Computed values

DFT-r2SCAN gives LiRhS2 in P-3m1 a formation energy from the elements of -0.97 eV/atom.
DFT-r2SCAN gives In2GeSe in I-42d a volume per atom of 29.6 Å^3/atom.
r2SCAN+U gives NiMnO2F2 in Cmmm a volume per atom of 10.1 Å^3/atom.
a fit to the RPA's screening (on r2SCAN's bands) gives Cd3ZnSe4 in P-43m a reciprocal screening length of 1.18 Å⁻¹.
HSE06+D3 predicts that SiS2 in P2_1/c has a formation energy from the elements of -0.74 eV/atom. In the lab, SiS2 (Ibam) shows a formation enthalpy of -250.6 kJ/mol (298 K).
DFT-r2SCAN gives ZnTiN2 in Pna2_1 a volume per atom of 12.0 Å^3/atom.
DFT-r2SCAN predicts that Pd6Cd2B in Fm-3m has a lowest principal value of ρe-ph at 300 K from r2SCAN with any correction for spin-orbit interaction of 6.34 micro-ohm cm.
DFT-r2SCAN predicts that MgHgSi2P4 in I-4 has a r2SCAN electronic dielectric constant of 9.74.
DFT-r2SCAN predicts that ordered YMg0.75Zn0.25 in P4/mmm has an elastic shear modulus of 29 GPa and an elastic modulus (E) of 72 GPa.
DFT-r2SCAN predicts that MnFe4 in Fmmm has a volume per atom of 12.1 Å^3/atom.
DFT-HSE06 predicts that Tb2Te3 in Fddd has a volume per atom of 35.5 Å^3/atom.
DFT-r2SCAN predicts that Zn2OS in I-42d has a maximum directional lattice thermal conductivity at 300 K from the Boltzmann transport equation with r2SCAN of 22.06 W/mK.
DFT-r2SCAN predicts that Co6Zn5In in P2/m has a computed bandgap of 0.00 eV.
an optimally tuned hybrid with spin-orbit coupling predicts that MgZnGe2As4 in I-4 has a computed bandgap of 1.17 eV.
DFT-r2SCAN gives TiSn2O6(210) in P4_2/mnm (remark: may be polar) a surface energy of 1.40 J/m^2.
r2SCAN+rVV10 gives layered monoclinic GeS2 a formation energy from the elements of -0.39 eV/atom. In the lab, it shows a formation enthalpy of -125 kJ/mol (at 298 K, by fluorine bomb calorimetry).
DFT-r2SCAN predicts that Lu3NiGa5 in P-62m has a volume per atom of 18.0 Å^3/atom.
r2SCAN, static, by perturbation theory predicts that ZnC3O3N5H5 in Cc has a static SHG d_max (parallel polarizations) of 3.19 pm/V and a powder-averaged static SHG coefficient of 2.041 pm/V.
r2SCAN+rVV10 gives Sc2S3 in R-3 a formation energy from the elements of -2.14 eV/atom. In experiments on Sc2S3 (Fddd), the formation enthalpy is -1171.5 kJ/mol, or -2.4284 eV/atom (298 K).
DFT-PBEsol gives ordered Hf0.2Zr0.8N in I4/m an elastic shear modulus of 161 GPa and an elastic modulus (E) of 404 GPa.
DFT-r2SCAN predicts that Tb2O2Te in I4/mmm has a theoretical density of 8.20 g cm⁻³ and a decomposition energy (negative if stable) of -138 meV per atom.
DFT-r2SCAN gives Gd4SiS3 in I4/mmm a K0 of 84 GPa.
DFT-r2SCAN gives TiGe2O6 in C2/c a κph,a (300 K, r2SCAN BTE) of 2.65 W/mK, a BTE-calculated b-direction phonon thermal conductivity κph at 300 K in r2SCAN of 2.73 W/mK, a lattice thermal conductivity along [001] at 300 K obtained by solving the BTE with r2SCAN force constants of 4.85 W/mK, a phonon MFP at 50% of cumulative κL at 300 K from the Boltzmann transport equation with r2SCAN of 6.5 nm, a directionally averaged lattice thermal conductivity κl at 300 K for a monoisotopic composition (Peierls–Boltzmann equation, r2SCAN) of 3.38 W/mK and a four-phonon scattering fraction for heat-carrying modes at 300 K from the Boltzmann transport equation with r2SCAN of 29.5 %.
Boltzmann equation in r2SCAN+rVV10 predicts that Al2Sn4O10(O2) in P-1 has a r2SCAN BTE coherent share of κ_lat at 300 K of 12.18 %, a κL,max/κL,min at 300 K (r2SCAN, BTE) of 1.72, a minimum over directions of the lattice thermal conductivity κl at 300 K from r2SCAN Boltzmann transport of 2.47 W/mK, a r2SCAN BTE mode-averaged phonon linewidth normalized by frequency at 300 K of 2.24 %, an average κL at 300 K (BTE, r2SCAN) of 3.15 W/mK and a r²SCAN+rVV10 κl,avg at T = 300 K and grain size d = 20 nm of 2.04 W/mK.